Computed values

Crystal & Space group & System & Functional & Remark & Result & experiment \\
\hline
ordered Si0.5Ge0.5 & #8 & ε_biax = +1.6% in the (010) plane & MACE-MPA-0 (machine-learned potential) & - & V/N 22.2 Å3/atom & - \\
MnTiP2 & P-3m1 & - & PBE & - & formation energy from the elements -0.84 eV per atom & - \\
CuGa2GeN4 & #187 & constrained to the CuGa2SiN4 lattice & PBEsol & - & ⟨d_NN⟩ 1.882 angstrom; average distance from the Ge site to its 5 nearest neighbors 1.933 angstrom & - \\
Ca2ZrTiO6 & R3m & - & PBEsol & - & conduction-band effective mass 1.07 m0 & - \\
CaCo2O4 & Pmmn & - & PBE & - & V/N 11.0 Å3/atom & - \\
TiNbN2 & #12 & - & LDA & - & mean density of states in a window of roughly ±0.4 eV centred on E_F 0.420 states/eV per atom & - \\
gallium(III) selenide & #167 & at a pressure of 1 GPa & PBE & - & electronic DOS g(E_F) 0.023 states/eV per atom & - \\
ZnGeN2 & R3m & - & SevenNet-0+D3(BJ) (machine-learned potential) & - & wavenumber of the lowest-lying optical phonon at the Brillouin zone centre (negative if imaginary) 127.2 cm⁻¹ & - \\
PdNiSn2 & #31 & - & LDA & - & formation energy from the elements -0.39 eV per atom & - \\
SnSi11 & #21 & ε_biax = +0.8% in the (001) plane & PBEsol & - & mean density of states in a window of roughly ±0.4 eV centred on E_F 0.366 states/eV per atom; average in-plane stress (tensile positive) 1.796 GPa & - \\
Te2As2S & #12 & ε_biax = +2.4% in the (100) plane & PBE+D3(BJ) & - & E(ε) − E(0) 7.706 meV/atom; average in-plane stress (tensile positive) 2.098 GPa & - \\
KF & Fm-3m & - & SCAN & - & G_H 19.04 GPa; aggregate Young's modulus Y (VRH) 48.88 GPa; elastic stiffness constant C11 83.64 GPa; elastic stiffness constant C12 14.76 GPa; elastic stiffness constant C44 12.51 GPa & shear modulus = 16.4 GPa (single crystal, Voigt-Reuss-Hill average of single-crystal constants), Young's modulus = 41 GPa, C11 = 65.6 GPa (NaCl type, single crystal, 298 K), C12 = 14.6 GPa (NaCl type, single crystal, 298 K), C44 = 12.5 GPa (rocksalt) \\
lutetium tantalate & #115 & - & LDA & doubtful & hole conductivity effective mass (directional harmonic mean) 1.267 m0 & - \\
Si2CGe & #156 & - & r²SCAN & - & V/N 15.2 Å3/atom & - \\
germanium difluoride & #19 & biaxially strained by -4.5% in the (100) plane, cell otherwise fixed & rev-vdW-DF2 & doubtful & hole conductivity effective mass (directional harmonic mean) 3.790 m0 & - \\
A15 Nb3Pt & #223 & ε_[110] = -1%, uniaxial & PET-OMat-S (machine-learned potential) & - & V/N 17.5 Å3/atom & unstrained Nb3Pt (Pm-3n): volume = 17.13 Å³/atom (diffraction) \\
Ge4SeSTe2 & P2/m & - & MACE-MPA-0 (machine-learned potential) & without LO-TO splitting & highest optical phonon frequency at Γ 176 cm⁻¹ & - \\
CdMg4O5 & I-4m2 & - & PET-OMat-S (machine-learned potential) & - & V/N 13.1 Å3/atom & - \\
anatase-type tin dioxide & #141 & - & LDA & - & V/N 13.3 Å3/atom & SnO2 (P42/mnm): volume = 11.92 Å³/atom (diffraction) \\
BiAlO3 & #160 & - & PBE & - & V/N 11.6 Å3/atom & - \\
hafnium tetrachloride & #13 & ε_[001] = -2%, uniaxial & PBE+D3(BJ) & doubtful & hole conductivity effective mass (directional harmonic mean) 1.732 m0 & - \\
magnesium silicon phosphide & #33 & - & PBEsol & - & V/N 20.8 Å3/atom & MgSiP2 (I-42d): volume = 20.65 Å³/atom (diffraction) \\
α-tantalum hemicarbide & - & ε_biax = +1% in the (0001) plane & PBE & doubtful & mean Fermi velocity ⟨v_F⟩ 4.177 10⁵ m/s & - \\
TaNbSe5 & #107 & - & r²SCAN & - & mean density of states in a window of roughly ±0.2 eV centred on E_F 0.481 states/eV per atom & - \\